## YHf2N3 (space group P-3m1)
HSE06 results
C33: 455.7 GPa
C44: 188.2 GPa
isotropic Poisson ratio (VRH): 0.213
isotropic aggregate VP: 6.590 km s⁻¹
aggregate shear-wave velocity VS: 3.979 km s⁻¹
θD from the mean sound velocity: 566.5 K

## wakefieldite (yttrium orthovanadate)
PBEsol results
C44: 45.89 GPa
isotropic Poisson ratio (VRH): 0.337
isotropic aggregate VP: 6.927 km s⁻¹
aggregate shear-wave velocity VS: 3.438 km s⁻¹
θD from the mean sound velocity: 486.7 K
experiment: C44 48.3 GPa; YVO4 (I41/amd): Poisson's ratio 0.33 (single crystal, Nd-doped)